DFT results

Crystal  Symmetry  System  Functional  Calculated direct band gap [eV]  measured
BaCuTeF  P4/nmm  on the r2SCAN structure  CAM-B3LYP  4.54  band gap = 2.3 eV (P4/nmm, 298 K, bulk)
Ba3Bi2TeO9  P-3c1, trigonal  on the r2SCAN structure  HSE06 hybrid DFT  3.26  -
CaCl2-type CaBr2  -  -  r2SCANh  5.94  -
CdCl2  R-3m  -  SCAN  4.29  band gap = 6.4 eV (single crystal, near-normal-incidence reflectance)